{"compound": "Ti5Ge", "space_group": "C2/m, #12", "system": "scandium at the titanium position (site 1 of 3), sublattice concentration 1/30", "method": "PBEsol", "substitution energy [eV]": 0.13}
{"compound": "TiVCrMn", "space_group": "P4mm, #99", "method": "r2SCAN", "mean Fermi velocity [10⁵ m/s]": 3.985}
{"compound": "MgSc2InN", "space_group": "P4/mmm", "system": "neutral Sc-on-Mg antisite, 30-atom cell", "method": "LDA", "density of states within about 0.4 eV of the Fermi level [states/eV per atom]": 0.292}
{"compound": "Sc5Si2Te2(100) surface", "space_group": "Cmce, #64", "system": "14.2 Å thick layer", "method": "PBEsol", "work function [eV]": 3.82}
{"compound": "Ba3Sc2NbO9", "space_group": "P-3m1", "method": "TM", "density of states within about 0.4 eV of the Fermi level [states/eV per atom]": 0.550}
{"compound": "LaCeInGe2", "space_group": "Cmmm, #65", "method": "PBEsol+SOC", "density of states within about 0.4 eV of the Fermi level [states/eV per atom]": 1.817, "largest spin moment on one atom [μB]": 0.561, "largest orbital moment on one atom, in size [μB]": 0.712, "energy of mixing from La2InGe2 and Ce2InGe2 in the P4/mbm structure [meV/atom]": 6.220}
{"compound": "InAl4N5", "space_group": "Imm2, #44", "system": "neutral nitrogen vacancy defect (next to 3 Al and 1 In), calculated in a cell of 50 atoms", "method": "r2SCAN", "net spin moment of the cell [μB]": 1, "largest spin moment on one atom [μB]": 0.070}
{"compound": "A15 V3Pt", "space_group": "Pm-3n", "system": "Ga substituting for Pt, 1 in 8", "method": "HSE06", "substitution energy [eV]": 0.48}
{"compound": "ZrBrCl", "system": "neutral Cl-on-Br antisite in a sheet, 36-atom cell", "method": "r2SCAN+rVV10+SOC", "remark": "doubtful", "electron affinity [eV]": 3.09}
{"compound": "RhIn2(110) surface", "space_group": "Fm-3m, #225", "system": "11.1 Å thick layer", "method": "r2SCAN+SOC", "work function [eV]": 4.29}
{"compound": "TiNbC", "space_group": "R3m", "method": "r2SCAN+SOC", "density of states within about 0.4 eV of the Fermi level [states/eV per atom]": 0.668}
{"compound": "Ga5Al2As7", "space_group": "I-4m2, #119", "system": "neutral aluminum vacancy defect, 28-atom host supercell, chemical potentials taken from the elemental phases", "method": "PBEsol", "formation energy [eV]": 3.62}
{"compound": "beta-tellurium trioxide", "system": "silicon at the tellurium position, sublattice concentration 1/8", "observed": "undoped TeO3 (VF3-type rhombohedral (phase I, beta-TeO3), R-3c): band gap = 3.25 eV (powder)", "method": "PBEsol", "calculated widest gap near the Fermi level [eV]": 1.042, "calculated gap between filled and empty levels [eV]": 0.188}
{"compound": "stannite Cu2HgSiTe4", "space_group": "I-42m", "system": "Au substituting for Hg, 1 in 5", "method": "HSE06", "calculated widest gap near the Fermi level [eV]": 0.787, "calculated gap between filled and empty levels [eV]": 0.000}
{"compound": "CdHg2SeTe2(010) surface", "space_group": "Cmc2_1, #36", "system": "3.9 Å thick layer", "method": "r2SCAN+D4", "electron affinity [eV]": 3.96}
{"compound": "Sc2HfN2", "space_group": "R-3m, #166", "method": "vdW-DF2", "density of states within about 0.4 eV of the Fermi level [states/eV per atom]": 0.591}